Computed values

With r2SCAN+rVV10, we obtain for Pd1 Rb2 Se2 in Immm an average volume per atom of 28.8 Å^3/atom. Calculations on As4 Ga4 S1 Zn1 in R3m with r²SCAN yield an average volume per atom of 22.2 Å^3/atom. Calculations on Cu1 Ga5 S8 in P4̄2m with r²SCAN yield an average volume per atom of 20.6 Å^3/atom. Calculations on Mo3 S4 Se2 in P6̄m2 with r2SCAN+rVV10 yield an average volume per atom of 19.5 Å^3/atom. Calculations on LaOI (lanthanum oxide iodide) in P4/nmm with r2SCAN+rVV10 yield an average volume per atom of 26.3 Å^3/atom. In the lab, it shows a volume of 26.12 Å³/atom (diffraction). With r²SCAN, we obtain for B1 neptunium monoarsenide an average volume per atom of 26.2 Å^3/atom. When it is measured, the volume is 24.67 Å³/atom (diffraction). With r²SCAN, we obtain for BaCuSi2O6 in I4/mmm an average volume per atom of 13.9 Å^3/atom. Measurements on BaCuSi2O6 (I41/acd) find a volume of 13.86 Å³/atom (diffraction). Calculations on Bi2 Cl1 O4 Yb1 in P4/mmm with r²SCAN yield an average volume per atom of 16.5 Å^3/atom. In the lab, it shows a volume of 16.21 Å³/atom (diffraction). Calculations on NbCl₄ (niobium(IV) chloride) in C2/m with r2SCAN+rVV10 yield an average volume per atom of 24.3 Å^3/atom. When it is measured, the volume is 24.57 Å³/atom (diffraction). With r²SCAN, we obtain for Al4 Mg2 O18 Si5 in Cccm an average volume per atom of 13.4 Å^3/atom. Measurements on it find a volume of 13.37 Å³/atom (diffraction). With r2SCAN+U, we obtain for MnCr(PO4)2 in P21/m an average volume per atom of 11.0 Å^3/atom. Calculations on monoclinic TaS3 in P21/m with r2SCAN+rVV10 yield an average volume per atom of 18.7 Å^3/atom. Experiment gives it a volume of 18.56 Å³/atom (diffraction).